Co-Ni-Pd compound Co₂NiPd (I4̄) by DFT-r2SCAN → volume 11.9 Å3/atom
sodium palladium sulfide NaPd₄S₈ (P1̄), NM calculation by DFT-r2SCAN → volume 22.8 Å3/atom
Y-Zn-Pb-Bi compound Y₂ZnPbBi (P6₃/mmc) by DFT-r2SCAN → volume 27.1 Å3/atom
strontium bismuth iodide Sr₂BiI (R3̄m) by DFT-PBE → volume 42.0 Å3/atom
NbNI (P4/nmm) by r²SCAN+D4 → volume 20.5 Å3/atom
lead selenide PbSe (P4/nmm) by DFT-PBE → volume 29.1 Å3/atom; vs measured: PbSe (Fm-3m): volume = 28.71 Å³/atom (diffraction)
yttrium iridium boride YIr₂B₂ (Fddd), NM calculation by DFT-r2SCAN → volume 14.6 Å3/atom; vs measured: YIr2B2 (Fddd): volume = 14.40 Å³/atom (diffraction)
CsICl₄ (I4/mcm) by r²SCAN+rVV10 → volume 36.7 Å3/atom
lithium silicide LiSi (I4₁/a) by DFT-PBEsol → volume 15.3 Å3/atom; vs measured: volume = 15.70 Å³/atom (293 K, diffraction)
sodium iron oxide NaFeO₂ (P6₃mc) by r²SCAN+U → volume 10.7 Å3/atom; vs measured: NaFeO2 (Pna21): volume = 13.60 Å³/atom (diffraction)
Y-Ni-Au compound Y₂NiAu (Amm2) by DFT-r2SCAN → volume 22.1 Å3/atom
RbCu2Br3 (Cmcm) by DFT-r2SCAN → volume 28.5 Å3/atom
rubidium thallium telluride RbTlTe (Pnma) by r²SCAN+rVV10 → volume 39.1 Å3/atom
Ba₂Sr(PO₄)₂ (R3̄m) by r²SCAN+rVV10 → volume 14.0 Å3/atom
sodium chloride NaCl (P6₃/mmc) by DFT-r2SCAN → volume 26.9 Å3/atom; vs measured: NaCl (Fm-3m): volume = 22.43 Å³/atom (diffraction)
titanium iron nickel silicide TiFe₂NiSi₃ (C2/m), NM calculation by DFT-r2SCAN → volume 12.2 Å3/atom
CaB₂S₄ (I4̄) by PBE0 → volume 17.7 Å3/atom
KNb(AsO4)2 (C2/m) by r²SCAN+rVV10 → volume 15.2 Å3/atom
barium chromium arsenide BaCr₂As₂ (I4/mmm) by DFT-r2SCAN → volume 22.6 Å3/atom
lithium ytterbium oxide LiYbO₂ (I4₁/amd) by DFT-r2SCAN → volume 12.0 Å3/atom
lithium manganese fluoride Li₂MnF₄ (C2/c) by r²SCAN+U+rVV10 → volume 10.6 Å3/atom
Mn-Pt-Zn compound MnPtZn (Pnma) by DFT-r2SCAN → volume 14.4 Å3/atom
silver cobalt gallium selenide AgCo₂GaSe₄ (Pmn2₁) by r²SCAN+rVV10 → volume 22.6 Å3/atom
silver vanadium selenide Ag₃VSe₄ (P4̄3m) by r²SCAN+rVV10 → volume 28.2 Å3/atom
Tl2BaPbTe4 (I-42m) by r²SCAN+rVV10 → volume 34.5 Å3/atom
sodium silver titanium sulfide NaAg₂TiS₄ (P4̄2m) by DFT-r2SCAN → volume 24.6 Å3/atom
thallium lanthanum chloride TlLa₂Cl₇ (R3) by DFT-HSE06 → volume 34.6 Å3/atom
Mn5FeO8 (R-3) by DFT-r2SCAN → volume 10.9 Å3/atom
rhodium silicide RhSi (P2₁/c) by DFT-r2SCAN → volume 13.2 Å3/atom; vs measured: volume = 13.04 Å³/atom (diffraction)
magnesium telluride MgTe (P6₃/mmc) by DFT-HSE06 → volume 26.1 Å3/atom; vs measured: MgTe (P63mc): volume = 33.00 Å³/atom (diffraction)
gold bismuth iodide Au₂BiI (P3m1) by DFT-r2SCAN → volume 31.3 Å3/atom
lanthanum bismuth selenide La₃BiSe₃ (C2) by r²SCAN+rVV10 → volume 28.5 Å3/atom